At the DFT (r2SCAN) level, triclinic Sn3As2Se3S3 in P1, No. 1 shows a formation energy of -0.3 eV per atom.

At the PET-MAD-S 1.6 (machine-learned potential) level, orthorhombic SrCaAu2Zn in Imm2, No. 44 (-1% uniaxial strain along [001]) (remark: without LO-TO splitting) shows a highest zone-center phonon frequency of 167 cm⁻¹.

According to PBEsol+D3(BJ), tetragonal Cu2ZnSnS4 in I-4, No. 82 (-2.4% biaxial strain in the (001) plane) has a volume of 19 Å³ per atom. Experiment gives unstrained Cu2ZnSnS4 (I-4) a volume of 20.02 Å³/atom (293 K, diffraction).

At the PBE0+SOC level, Ba2AgAuO4 in C2/m (+2.25% shear strain between [100] and [001]) shows a calculated smallest direct gap of 3.020 eV, an energy relative to the unstrained cell of 0.933 meV/atom and a shear stress of 0.744 GPa.

According to GFN1-xTB (tight binding), trigonal Ge3Si2C in P3m1, No. 156 (+0.8% biaxial strain in the (11-20) plane) has a volume of 20 Å³ per atom.

According to WC, half-Heusler ErPtBi (-2% biaxial strain in the (001) plane) (remark: doubtful: the run may have ended in a false, metastable or unconverged electronic or spin state) has a density of states within about 0.2 eV of the Fermi level of 6.001 states/eV per atom, a mean Fermi velocity of 0.371 10⁵ m/s, a spin polarisation near the Fermi level of -94.55 % and a largest spin moment on one atom of 2.579 μB.

At the HISS+SOC level, PdCu in P4/mmm (on the lattice of AuCu) shows a calculated band gap of 0.0 eV. In experiments on unstrained PdCu (Pm-3m), the band gap is 0 eV (metallic, no gap).

At the GAM level, rhombohedral Pb4SnS4Se in R-3m, No. 166 shows a volume of 29 Å³ per atom.

At the r2SCAN+D3(BJ) level, monoclinic Rb2Li2Cd2Se3S in C2, No. 5 shows a volume of 26 Å³ per atom.

According to PET-OMat-S+D3(BJ) (machine-learned potential), tetragonal Bi2OS2 in P4/nmm, No. 129 (+2.25% shear strain between [001] and [100]) has a lowest optical phonon at the zone centre (negative if imaginary) of 24.96 cm⁻¹.

At the DFT (r2SCAN) level, monoclinic Ba4SbICl4 in Cm, No. 8 shows a mean electron effective mass of 0.89 electron masses.

At the BLYP level, rhombohedral Y3AlN4 in R3m, No. 160 shows a calculated band gap of 1.6 eV.

According to DFT (PBEsol), trigonal LaAu2InO4 in P-3m1, No. 164 has an elastic constant C33 of 253.0 GPa, an elastic constant C44 of 6.22 GPa and a Poisson's ratio (Hill average) of 0.421.

At the LDA+U level, cubic K2ZrTeO6 in Fm-3m, No. 225 (remark: without LO-TO splitting) shows a highest zone-center phonon frequency of 848 cm⁻¹.

According to rVV10, orthorhombic ZrSe5 in Cmcm, No. 63 (-1.6% uniaxial strain along [001]) has a volume of 27 Å³ per atom.

According to rev-vdW-DF2, tetragonal SnTiGe2Te2 in P4mm, No. 99 (+2.4% uniaxial strain along [001], other dimensions held) has a density of states within about 0.2 eV of the Fermi level of 0.488 states/eV per atom, an energy relative to the unstrained cell of 3.632 meV/atom and a uniaxial stress, positive in tension of 2.038 GPa.

According to DFT (r2SCAN), rhombohedral Pb3Sn2S4Se in R3m, No. 160 (-1.6% biaxial strain in the (0001) plane) has a lattice constant a of 4.135 Å, a density of 6.837 g/cm³, a mean distance to the nearest neighbour of 2.937 Å, a shortest distance from S to its first shell of neighbours of 2.900 Å, a longest distance from S to its first shell of neighbours of 2.976 Å and a strain normal to the (0001) plane of 1.784 %.

At the DFT (r2SCAN) level, monoclinic AlGa2P2Sb in Cm, No. 8 (-1% biaxial strain in the (100) plane) shows a lattice constant a of 13.35 Å, a lattice constant b of 3.979 Å, a lattice constant c of 5.629 Å, a density of 4.286 g/cm³, a mean distance to the nearest neighbour of 2.401 Å and a shortest distance from Sb to its first shell of neighbours of 2.574 Å.

At the MACE-MPA-0 (machine-learned potential) level, tetragonal Ti5Ru4Al in P4/mmm, No. 123 shows a bulk modulus of 184 GPa.

According to DFT (r2SCAN), ZnGa2SnAs4 in I-42m (on the lattice of CdGa2SnAs4) has a mean distance to the nearest neighbour of 2.525 Å and a mean distance from the Zn site to its 4 nearest neighbours of 2.502 Å.

According to DFT (PBEsol), cubic Pd3Ge in Pm-3m, No. 221 has a volume of 14 Å³ per atom.

At the revM06 level, zinc-blende CdS shows a volume of 26 Å³ per atom. Experiment gives it a volume of 24.81 Å³/atom (diffraction).

At the AM05 level, tetragonal GaAl4N2Sb3 in I-4m2, No. 119 shows a volume of 19 Å³ per atom.

At the AM05 level, orthorhombic Pd3Pt3Cu2 in Immm, No. 71 (remark: doubtful: it includes the strain energy of another functional's geometry) shows an energy of mixing from Pt3Cu and Pd3Cu in the P4/mmm structure of -17.17 meV/atom.